Simulation summary

1. Gd1 Hg1 Mg1 Pt1 (F-43m, #216): PET-OMat-S (machine-learned potential) mean atomic volume 21.5 Å³ per atom
2. In1 N3 Sc2 (P4/mmm, #123), uniaxial strain ∥ [001]: +1.5%: DFT (r2SCAN) mean atomic volume 11.9 Å³ per atom
3. tetragonal lanthanum oxide fluoride: SevenNet-0 (machine-learned potential) mean atomic volume 16.4 Å³ per atom [lab value: volume 16.32 Å³/atom (diffraction)]
4. Ba2TiNbO6 (P4/mmm): PET-OMat-S (machine-learned potential) mean atomic volume 13.8 Å³ per atom
5. Au1 Pd1 Sn2 (P-3m1, #164): DFT (PBE) mean atomic volume 22.1 Å³ per atom
6. MgCdHgSe3 (P3m1), +1.6% biaxial strain in the (11-20) plane: DFT (r2SCAN) mean atomic volume 28.7 Å³ per atom
7. Ge1 Hg1 Se2 (Pmn21, #31): PET-MAD-S 1.6+D3(BJ) (machine-learned potential) (remark: doubtful: it relaxed to a cell whose proportions differ from the given one's by over 8%) mean atomic volume 24.7 Å³ per atom
8. InGaNAs (R3m), at 2 GPa: MACE-MPA-0 (machine-learned potential) mean atomic volume 19.0 Å³ per atom
9. ZnHgSSe (R3m): PET-OMat-S (machine-learned potential) mean atomic volume 25.2 Å³ per atom
10. Ca2 O6 Ti1 Zr1 (P4/mmm, #123), at 4.5 GPa: DFT (PBEsol) mean atomic volume 12.3 Å³ per atom
11. Cd1 Mg1 S1 Se1 (P3m1, #156), (10-10) in-plane biaxial strain of -1.6%: SevenNet-l3i5 (machine-learned potential) mean atomic volume 26.1 Å³ per atom
12. vanadium(IV) sulfide (VS2) (P-3m1, #164): vdW-DF-C09 mean atomic volume 16.3 Å³ per atom
13. Fe4 Mn1 Ta1 (P63mc, #186): SevenNet-0 (machine-learned potential) mean atomic volume 12.3 Å³ per atom
14. rutile WO2 (P42/mnm): PET-MAD-S 1.6 (machine-learned potential) mean atomic volume 11.0 Å³ per atom [lab value: WO2 (P21/c): volume 11.09 Å³/atom (diffraction)]
15. Cd2 Pb1 Se1 Te2 (Imm2, #44), at 6 GPa: DFT (PBEsol) mean atomic volume 31.6 Å³ per atom
16. ordered Ta0.5Nb0.5N (Pmm2, #25): DFT (LDA) mean atomic volume 10.5 Å³ per atom
17. rock-salt bismuth monoselenide: GFN1-xTB (tight binding) mean atomic volume 26.2 Å³ per atom [lab value: volume 26.87 Å³/atom (diffraction)]
18. Ca1 Cd4 Sb4 Zr1 (P2/m, #10): DFT (PBEsol) mean atomic volume 26.4 Å³ per atom
19. holmium oxysulfide (Ho2O2S) (P-3m1, #164): MACE-MPA-0 (machine-learned potential) mean atomic volume 16.4 Å³ per atom
20. CdZnSeTe (R3m): Stillinger-Weber (force field) mean atomic volume 27.8 Å³ per atom
21. Ge3Si (P-3m1): DFT (r2SCAN) mean atomic volume 22.1 Å³ per atom
22. vacancy-ordered double perovskite potassium hexabromostannate(IV) (Fm-3m, #225): DFT (PBEsol) mean atomic volume 32.3 Å³ per atom
23. Ru1 W1 (R-3m, #166): DFT (PBEsol) mean atomic volume 14.6 Å³ per atom
24. ordered Mg0.4Zn0.6O (R3m, #160), (11-20) in-plane biaxial strain of -2.25%: DFT (PBEsol) mean atomic volume 11.6 Å³ per atom